Simulation summary

Within DFT-PBEsol, CoZrN2Cl (space group F222, orthorhombic) (+1.2% biaxial strain in the (001) plane) is found to have a calculated E_gap of 0.00 eV.
ordered InP0.375As0.625 (space group Pm, monoclinic) (Pm order with 33% unlike pairs) was studied in DFT-r2SCAN, where its calculated E_gap equals 0.36 eV.
Within DFT-PBE, Fe3Co3Ga2C (space group P4mm) (at 3 GPa) is found to have a calculated E_gap of 0.00 eV.
MgHgSe2 (space group R3m) was studied in RPBE, where its calculated E_gap equals 0.41 eV.
spinel Sn3N4 (space group Fd-3m, cubic) was studied in HSE06@PBE, where its calculated E_gap equals 1.55 eV. Experiment gives it a band gap of 1.55 eV (γ, spinel).
Within PBE+D3, SrHgPBr (space group Pmm2, orthorhombic) (+1% uniaxial strain along [001]) is found to have a calculated E_gap of 0.94 eV.
Within GW (G₀W₀@PBE), ordered In0.5Ga0.5P (space group P3m1, trigonal) is found to have a calculated E_gap of 1.13 eV. Measurements on In0.5Ga0.5P (alloy, F-43m) find a band gap of 1.98 eV.
Mg2FeVO6 (space group P4/mmm, tetragonal) was studied in DFT-PBE, where its calculated E_gap equals 0.00 eV.
InAlO3 (space group R32, rhombohedral) was studied in GW (G₀W₀@PBEsol), where its calculated E_gap equals 3.98 eV.
ordered Sr0.5Ba0.5TiO3 (space group P4/mmm, tetragonal) (+2% biaxial strain in the (001) plane, other dimensions held) was studied in DFT-PBEsol, where its calculated E_gap equals 1.72 eV. Experimentally, Sr0.5Ba0.5TiO3 (alloy, Pm-3m) has an optical gap of 3.2 eV (film, spin-coated at 8000 rpm on Si, annealed at 850 C, Tauc plot from reflectance).
Within r2SCAN+D3(BJ), TaMo3S8 (space group P-6m2, hexagonal) (+4.5% uniaxial strain along [0001]) is found to have a calculated E_gap of 0.00 eV.
Within DFT-PBEsol, ordered Pt5Ga0.5Al0.5P (space group Pmmm, orthorhombic) is found to have a calculated E_gap of 0.00 eV.
TiW3Si8 (space group Immm, orthorhombic) was studied in DFT-PBE, where its calculated E_gap equals 0.00 eV.
A nanosheet of Cd2ZnCl6 (on the lattice of Mg2ZnCl6) was studied in DFT-PBEsol, where its calculated E_gap equals 3.98 eV.
ordered Sn0.5Si0.5C (space group P-4m2, tetragonal) (+0.8% uniaxial strain along [100]) was studied in DFT-r2SCAN, where its calculated E_gap equals 1.41 eV.
Within MS2, CsCl-type RbI (space group Pm-3m, cubic) is found to have a calculated E_gap of 4.23 eV. Measurements on RbI (rocksalt, Fm-3m) find a band gap of 6.1 eV.
Within DFT-HSE06, orthorhombic tridymite (SiO2) (space group C2221, orthorhombic) (+2% biaxial strain in the (001) plane) is found to have a calculated E_gap of 7.22 eV. In experiments on unstrained SiO2 (phase not stated), the band gap is 9.0 eV (300 K).
Within DFT (LDA), ordered Zr0.5Ti0.5O2 (space group Cmmm, orthorhombic) (+0.75% uniaxial strain along [001]) is found to have a calculated E_gap of 2.15 eV. Experiment gives unstrained Zr0.5Ti0.5O2 (alloy, Pbcn) a band gap of 3.65 eV (diffuse reflectance at room temperature).
Sn4Hf3GeN8 (space group Pm, monoclinic) (-0.5% biaxial strain in the (100) plane) was studied in DFT (LDA), where its calculated E_gap equals 1.26 eV.
Within DFT-HSE06, ordered GaTe0.5Se0.5 (space group P-6m2, hexagonal) (+2% uniaxial strain along [11-20], other dimensions held) is found to have a calculated E_gap of 0.71 eV. Measurements on GaTe0.5Se0.5 (alloy, monoclinic, C2/m) find a band gap of 1.8 eV (nanostructure, photoluminescence).
Within DFT-PBEsol, ordered SnZr0.5Ti0.5O3 (space group Pmm2, orthorhombic) (on the lattice of Pb2ZrTiO6) is found to have a calculated E_gap of 1.45 eV.
ordered In0.75Ga0.25N (space group P3m1, trigonal) was studied in DFT-HSE06, where its calculated E_gap equals 0.83 eV.
RuNiAl2 (space group P4/mmm, tetragonal) (+4.5% shear strain between [100] and [001]) was studied in revPBE, where its calculated E_gap equals 0.00 eV.
Within PW91, V5Ge3 (space group I4/mcm) (on the lattice of Mo5Ge3) is found to have a calculated E_gap of 0.00 eV. Measurements on unstrained V5Ge3 (I4/mcm) find a band gap of 0 eV (metallic, no gap).
PtAgRhAl (space group Pmmm, orthorhombic) was studied in SCAN, where its calculated E_gap equals 0.00 eV.
Within DFT-PBE, MgZn2O3 (space group P3m1, trigonal) (at 2 GPa) is found to have a calculated E_gap of 1.33 eV. Experimentally, MgZn2O3 (alloy, P63mc) has a band gap of 3.99 eV (film, optical transmission).
Within DFT-HSE06, TlBiOSe (space group P4/mmm, tetragonal) is found to have a calculated E_gap of 0.00 eV.
Within PBEsol+D3(BJ), BPS4 (space group I222, orthorhombic) (remark: doubtful: it relaxed to a cell whose proportions differ from the given one's by over 8%) is found to have a calculated E_gap of 1.49 eV. When BPS4 (alloy, Ibam) is measured, the band gap is 3.3 eV (UV-vis-NIR spectroscopy).
Within DFT (LDA), ZrSnTe4 (space group P3m1, trigonal) (+1.6% biaxial strain in the (0001) plane) is found to have a calculated E_gap of 0.00 eV.
ordered NbTe1.5Se0.5 (space group P3m1, trigonal) was studied in DFT (LDA), where its calculated E_gap equals 0.00 eV.
wurtzite CdSe (space group P63mc, hexagonal) was studied in GW (G₀W₀@PBE), where its calculated E_gap equals 1.31 eV. When it is measured, the band gap is 1.7 eV (hexagonal).
ordered Ge0.3125Si0.6875 (space group Pm, monoclinic) (+0.5% biaxial strain in the (001) plane) was studied in DFT-PBEsol, where its calculated E_gap equals 0.37 eV.